First-principles data

PET-OMAD-S (machine-learned potential) gives Cs2CuAlI6 in P4/mmm a cell volume per atom of 35.6 A^3/atom. LDA gives ScBiAl2O6 in I-42m (at 7.5 GPa) a cell volume per atom of 9.5 A^3/atom. LDA predicts that CZTSe (Cu2ZnSnSe4) in Aem2 has a cell volume per atom of 22.3 A^3/atom. When Cu2ZnSnSe4 (I-42m) is measured, the volume is 22.93 Å³/atom (diffraction). PET-MAD-S 1.6 (machine-learned potential) gives ordered W0.75Mo0.25O3 in Pmm2 a cell volume per atom of 14.0 A^3/atom.